carbon disulfide (Cmce), at 2 GPa by DFT-LDA → enthalpy difference with respect to the P42/mnm structure -27.96 meV atom⁻¹
HfV₃Mg₂C₂ (P3m1) by GGA-PBEsol → formation energy from the elements -0.3 eV atom⁻¹
C₂₄H₁₂B₂N₄S₄ (P-1), at 1.5 GPa by r2SCAN+D3(BJ) (remark: without LO-TO splitting) → highest Γ-point phonon frequency 3232 cm^-1
Sn5Mg2Se3Te4 (Imm2) by r²SCAN (remark: doubtful: it includes the strain energy of another functional's geometry) → formation energy from the elements -0.5 eV atom⁻¹
Sc₄In₃Ge (Pmm2) by MACE-MPA-0 (machine-learned potential) → shear modulus (VRH average) 24.92 GPa, polycrystalline Young's modulus (Hill) 66.20 GPa, polycrystalline Poisson's ratio ν (Hill average) 0.328, longitudinal wave velocity of the polycrystalline aggregate 4.254 km/s, v_t (polycrystal) 2.151 km/s, elastic-constant Debye temperature T_D 252.4 K
MoPt₃ (Pm-3m), +0.75% biaxial strain in the (001) plane by PBEsol+SOC → magnetic moment per atom 0.4 μB per atom
KInO2 (R-3m) by DFT-LDA (remark: doubtful: the cell is unstable against strain in DFT) → second-order elastic constant C11 148.3 GPa, second-order elastic constant C12 52.09 GPa, second-order elastic constant C13 34.96 GPa, second-order elastic constant C33 269.5 GPa, second-order elastic constant C44 -45.68 GPa
In₃Ga₂As₅ (C2) by GGA-PBEsol → volume per atom 26 Å^3/atom
hexagonal molybdenum ditelluride by DFT-LDA → volume per atom 24 Å^3/atom [experiment: volume = 24.96 Å³/atom (diffraction)]
NiAs-type AlAs (P63/mmc) by BLYP → bulk modulus B 65 GPa [experiment: bulk modulus = 73 GPa (NiAs type, high-pressure phase, extrapolated to zero pressure, EDXD)]
Au₅Ge (R32) by r²SCAN → theoretical bandgap 0.0 eV
C₄H₄I₂ZnN₂ (Imma) by sX-LDA → theoretical bandgap 2.4 eV